Computed values

When EuSe (Fm-3m) is measured, the volume is 29.66 Å³/atom (diffraction). With revPBE+D3, we obtain for rock-salt EuSe in Fm-3m a V/N of 26.9 A^3/atom.
Experimentally, KBO2 (R-3c) has a volume of 14.37 Å³/atom (diffraction). With RPBE, we obtain for KBO2 in R-3c a V/N of 16.4 A^3/atom.
Experimentally, HgIn2S4 (Fd-3m) has a volume of 22.57 Å³/atom (diffraction). Calculations on HgIn2S4 in Fd-3m with rVV10 yield a V/N of 24.4 A^3/atom.
Experiment gives KTaO3 (Pm-3m) a volume of 12.69 Å³/atom (298 K, diffraction). With vdW-DF3-opt2, we obtain for cubic perovskite KTaO3 a V/N of 12.8 A^3/atom.